Simulation summary

Compound	Symmetry	Functional	Result	measured
iridium tin boride (Ir6Sn5B2)	P-62m, hexagonal	r2SCAN	unscreened Drude plasma frequency ħω_p 3.25 eV; lowest bare plasma energy over all polarisations 2.94 eV; solar absorptance of an opaque sample 49 %; luminous transmittance T_lum for a 10 nm thin film 28 %; average imaginary part of the interband relative permittivity (800–2500 nm) 30	-
copper oxide (CuO)	P42/mmc, tetragonal	r²SCAN shifted to the HSE06 gap	n∞ 2.52; high-frequency relative permittivity 6.35; index of refraction at 589 nm 2.76; long-wavelength Δn 0.326; Δn at 589 nm 0.404; Abbe number 6.8	CuO (C2/c): refractive index 2.54 (extrapolated to infinite wavelength), electronic permittivity 6.45 (polycrystal, ellipsometry); CuO (tenorite, C2/c): size of the birefringence 0.54 (single crystal)
C8H8BrN3O2S	P-1, triclinic	r²SCAN+rVV10	density-of-states mass of conduction electrons 5.6 mₑ; effective conduction band density of states (300 K) 3.3e+20 cm^-3; E_CB2 − E_CB1 0.06 eV; hole eff. mass 5.5 mₑ; density of states effective mass of holes 7.3 mₑ; valence band effective density of states Nv at room temperature 4.9e+20 cm^-3	-
rubidium calcium copper fluoride (Rb3CaCu2F9)	C2, monoclinic	r²SCAN+U	shortest Cu–F bond length 1.89 Å; shortest Ca–F bond length 2.18 Å; shortest Rb–F bond length 2.81 Å	-